Computed values

Calculations on rutile SnO2 with SevenNet-0 (machine-learned potential) (remark: without LO-TO splitting) yield a maximum zone-center phonon frequency (no LO-TO splitting) of 699 1/cm. In experiments on SnO2 (P42/mnm), the highest zone-centre phonon is 776 cm⁻¹ (rutile, single crystal, B2g, Raman).
With r2SCAN meta-GGA, we obtain for N3 Sc2 Y1 [#164] (-1% uniaxial deformation along [0001]) an atomic volume of 12.4 Å3/atom.
Calculations on Nb1 Se4 Sn1 [#10] with PBE+D3(BJ) yield an atomic volume of 23.9 Å3/atom.
Calculations on alpha-AgF2 [Pbca] (-1% uniaxial strain along [100]) with LAK yield an electronic DOS in a window of about ±0.4 eV centered on the Fermi energy of 0.519 states/eV per atom.
Calculations on spinel Sn2SiN4 with MACE-MPA-0 (machine-learned potential) yield an atomic volume of 11.6 Å3/atom.
Calculations on GeSi3O8 [Immm] (+1.5% shear strain between [010] and [001]) with DFT (PBEsol) yield a calculated bandgap of 3.36 eV.
With DFT (PBE), we obtain for rock-salt ZrN [Fm-3m] (+2% biaxial strain in the (001) plane) an electronic DOS in a window of about ±0.2 eV centered on the Fermi energy of 0.351 states/eV per atom, a ⟨vF⟩ of 9.622 10⁵ m/s, an elastic strain energy of 16.55 meV per atom and a direction-averaged in-plane stress σip (positive for tension) of 10.49 GPa.
With DFT (PBE), we obtain for O3 W1 [#1] (-2.25% biaxial strain in (001), no Poisson relaxation) a calculated Eg^dir of 2.677 eV. Experimentally, unstrained O3 W1 (P21/c) has a smallest direct gap of 3.5 eV (direct optical gap, photoelectrochemical).
With PBE+U, we obtain for F6 Mn1 Rb1 Sc1 [#74] an atomic volume of 18.2 Å3/atom.
Calculations on Mn3 O6 Rh1 [#14] with r2SCAN meta-GGA yield a total magnetic moment per atom of 1.20 Bohr magnetons per atom.
Calculations on cubic perovskite CsCaCl3 (-1.5% biaxial strain parallel to (110)) with r2SCAN+rVV10 (remark: without LO-TO splitting) yield a maximum zone-center phonon frequency (no LO-TO splitting) of 313 1/cm.
Calculations on hcp Ni with DFT (PBE) yield an electronic DOS in a window of about ±0.2 eV centered on the Fermi energy of 1.963 states/eV per atom, a spin polarization near the Fermi level of -82.89 % and a largest atomic spin magnetic moment of 0.686 Bohr magnetons. When Ni (Fm-3m) is measured, the ordered moment is 0.6 μB (for Ni, reduced to saturation at 0 K).